Computed values

Task: estimate the PET-MAD-S 1.6+D3(BJ) (machine-learned potential) result for hexagonal BrN3O3Os (P63mc, #186).
Answer: V/N 18.2 Å³ per atom

Q: What does r2SCAN meta-GGA give for CaGaSn (P63/mmc) (at 3 GPa)?
A: The V/N is 24.1 Å³ per atom.

Q: What does r2SCAN meta-GGA give for tetragonal titanium germanide Ti8Ge (I4/mmm, #139) (+1% uniaxial strain along [110])?
A: The V/N is 16.8 Å³ per atom.

Q: What does SevenNet-l3i5 (machine-learned potential) give for tetragonal molybdenum tungsten oxide MoWO6 (P4mm, #99) (-1.6% uniaxial strain along [110])?
A: The V/N is 14.4 Å³ per atom.

As measured, unstrained S (P21/c) has a volume of 24.41 Å³/atom (diffraction).
Q: What does rev-vdW-DF2 give for monoclinic S (P21/c, #14) (-3.6% biaxial strain in the (100) plane)?
A: The V/N is 23.3 Å³ per atom.

Q: What does PET-MAD-S 1.6 (machine-learned potential) give for tetragonal strontium platinum gallium silicide SrPtGa2Si (I4mm, #107) (at 7.5 GPa)?
A: The V/N is 18.3 Å³ per atom.

Q: What does PET-MAD-S 1.6 (machine-learned potential) give for hexagonal B4C4La (P-6m2, #187) (-1.2% biaxial strain in the (0001) plane)?
A: The V/N is 12.6 Å³ per atom.

As measured, IrO2 (P42/mnm) has a volume of 10.68 Å³/atom (diffraction).
Q: What does mBEEF give for IrO2 (P42/mnm)?
A: The V/N is 10.5 Å³ per atom.